First-principles data

Measurements on SrTiO3 (Pm-3m) find a highest zone-centre phonon of 546 cm⁻¹ (cubic perovskite, earlier experimental reports). According to GGA-PBEsol, cubic SrTiO3 [Pm-3m, cubic] (remark: without LO-TO splitting) has a highest zone-center phonon of 535 cm-1.
At the GGA-PBEsol level, RbLaZnO3 [Imm2, orthorhombic] (under 2 GPa) shows a volume of 15.4 Å³/atom.
According to PBEsol+D3, Mg4Se3Te [P3m1, trigonal] has a hole mass (harmonic mean over directions) of 0.466 m_e.
At the PET-OMat-S (machine-learned potential) level, TiTa8AlC6 [P-6m2, hexagonal] (-3% [11-20] uniaxial strain) shows an energy relative to the unstrained cell of 13.14 meV/atom and a uniaxial stress, positive in tension of -11.12 GPa.
According to PBE0@PBE, Cs2GeCl6 [Fm-3m] (-2.25% biaxial strain in the (001) plane, other dimensions held) has a calculated smallest direct gap of 4.137 eV.
According to r²SCAN, TlGeI3 [R3m] (+0.8% uniaxial strain along [0001]) has an electron effective mass of 0.35 m_e.
At the GGA-PBEsol level, LiTlCl3 [Fm-3m, cubic] shows a formation energy of -0.90 eV/atom.
As measured, VFe2Si (Fm-3m) has a volume of 11.15 Å³/atom (diffraction). According to SCAN, Heusler VFe2Si has a volume of 10.8 Å³/atom.
According to GGA-PBE, Nb3WSi8 [Immm, orthorhombic] has a formation energy of -0.43 eV/atom.
According to r²SCANh, zincochromite (ZnCr2O4) (biaxially strained by +2.4% in the (001) plane, cell otherwise fixed) (remark: not the ground state) has a magnetic moment of 0.86 μB/atom.
At the GGA-PBE level, In2Al2As2SbP [Pm, monoclinic] (+1% (100) biaxial strain) shows a volume of 27.5 Å³/atom.
At the GGA-PBE level, SnSiGeO6 [P1, triclinic] shows a volume of 15.2 Å³/atom.
According to GGA-PBEsol, Pb4C3Ge [P-4m2, tetragonal] (+3% (001) biaxial strain) has a density of states within about 0.2 eV of the Fermi level of 0.212 states/eV per atom and a mean in-plane stress, positive in tension of 2.690 GPa.
According to PET-MAD-S 1.6 (machine-learned potential), LiPtIn2 [Fm-3m, cubic] has a shear modulus (Hill average) of 33.41 GPa, a Young's modulus (Hill average) of 88.82 GPa, an elastic constant C11 of 102.3 GPa, an elastic constant C12 of 78.86 GPa, an elastic constant C44 of 65.12 GPa and a Poisson's ratio (Hill average) of 0.329.
According to r²SCAN, YAu3 [Pm-3m] has a bulk modulus of 109 GPa.
According to GGA-PBEsol, MoSiC2 [P6_3mc, hexagonal] (under 6 GPa) has a density of states at the Fermi level of 0.329 states/eV per atom.
At the MACE-MPA-0+D3(BJ) (machine-learned potential) level, K2ZnH2Br2 [P4/mmm, tetragonal] shows a formation energy of -0.90 eV/atom.
According to GGA-PBE, NaCuInS3 [Imm2, orthorhombic] has a calculated band gap of 0.00 eV.
At the LDA level, BiMnTe3 [C2/m, monoclinic] shows a magnetic moment of 0.00 μB/atom.
At the GGA-PBE level, CuHfN2 [P3m1, trigonal] (-1.5% [0001] uniaxial strain) (remark: doubtful) shows a uniaxial stress, positive in tension of -4.273 GPa.
According to GGA-PBEsol, Ti3Mn3InSb [Amm2, orthorhombic] (remark: doubtful) has a density of states within about 0.2 eV of the Fermi level of 0.867 states/eV per atom, a spin polarisation near the Fermi level of -14.93 % and a largest spin moment on one atom of 2.432 μB.
At the LDA level, Ni4GeSi3 [R3] (+2.4% uniaxial strain along [1-100]) shows a lattice constant c of 7.781 Å, a density of 7.154 g/cm³, a mean distance to the nearest neighbour of 2.347 Å, a shortest distance from Si to its first shell of neighbours of 2.321 Å, a longest distance from Si to its first shell of neighbours of 2.834 Å and a mean transverse strain of -0.875 %.
At the MACE-MPA-0 (machine-learned potential) level, KLaHf2O6 [Amm2, orthorhombic] (initial space group Amm2) (remark: without LO-TO splitting) shows a highest zone-center phonon of 763 cm-1.
According to HSE06@PBE, BaPbZr2O6 [P4/mmm, tetragonal] has a calculated band gap of 4.85 eV.
At the GGA-PBEsol level, La4ZnAs4O [P-43m, cubic] (+1.5% (001) biaxial strain) shows a volume of 24.9 Å³/atom.
At the EAM (force field) level, TiTaAl6 [Cmmm, orthorhombic] (-3% (001) biaxial strain) (remark: doubtful: it relaxed to a cell whose proportions differ from the given one's by over 8%) shows an energy relative to the unstrained cell of 15.18 meV/atom and a mean in-plane stress, positive in tension of -4.880 GPa.
According to PET-OMat-S (machine-learned potential), Ga3Al3As5P [P3m1, trigonal] has a shear modulus (Hill average) of 40.53 GPa, a Young's modulus (Hill average) of 100.7 GPa, an elastic constant C11 of 126.0 GPa, an elastic constant C12 of 38.64 GPa, an elastic constant C13 of 30.31 GPa and an elastic constant C33 of 135.3 GPa.
At the rev-vdW-DF2 level, Ta3Nb3C4 [P3m1, trigonal] (lattice fixed to that of Hf3Nb3C4) (remark: doubtful: the average over energy may be far from the value at the Fermi level itself, and can even change the other way) shows a density of states within about 0.2 eV of the Fermi level of 0.677 states/eV per atom.
According to LDA, NbW2MoSe8 [P-6m2, hexagonal] (lattice fixed to that of NbW2MoS8) has a density of states within about 0.4 eV of the Fermi level of 0.231 states/eV per atom.
According to r²SCAN+D3(BJ), BiSbTe3 [P2_1/m, monoclinic] has a volume of 33.9 Å³/atom.
According to GGA-PBE, LiNb2O5 [Cmmm, orthorhombic] (+2.25% [010] uniaxial strain, lateral dimensions fixed) has a density of states within about 0.2 eV of the Fermi level of 0.233 states/eV per atom.
According to GGA-PBEsol, Ga7AlP6Sb2 [Pm] (remark: doubtful: the gap is so narrow that the bands may be crossed or inverted) has a calculated smallest direct gap of 0.021 eV.